DFT results

crystal & space group & system & theory & result & expt. \\
\hline
Pr2ScSi2 & P4/mbm & (110) surface & r2SCAN & surface formation energy 1.33 J/m^2 & - \\
cubic Al₂B₆Fe₂₁ & Fm-3m, no. 225 & - & r2SCAN & magnetic moment 1.72 μ_B/atom & - \\
Ba3SeO6 & C2/m & - & HSE06 & calculated minimum direct band gap 4.75 eV; calculated fundamental gap including spin–orbit effects 4.63 eV; crystal density 6.21 g/cm³; energy relative to the most stable decomposition products 26 meV per atom & - \\
hexagonal AgGaSc & P-6m2, no. 187 & - & r2SCAN & G 50 GPa; modulus of elasticity 127 GPa & - \\
rhombohedral NaO₈P₂Sb & R-3, no. 148 & - & r²SCAN+rVV10 & magnetic moment 0.00 μ_B/atom & - \\
delafossite-type CuN₂Nb & - & - & HSE06 & calculated electronic band gap 1.16 eV & optical gap 1.3 eV (optical absorption onset) \\
tetragonal BaBiKO₄ & P4/nmm, no. 129 & - & r²SCAN+rVV10 & area-averaged γ of the equilibrium crystal shape (ECS) 0.59 J/m^2; dominant facet family's share of the equilibrium crystal shape (ECS) area 53 %; flatness of the Wulff construction 2.14; elongation of the Wulff shape 1; Wulff shape sphericity Ψ 0.80; energy of formation of a 5 nm nanocrystal -1.786 eV atom⁻¹ & - \\
rhombohedral Bi₂Pb₄Se₇ & R-3m, no. 166 & - & r²SCAN+rVV10 & crystal density 7.92 g/cm³; energy relative to the most stable decomposition products 4 meV per atom; cohesion energy 3.36 eV atom⁻¹ & - \\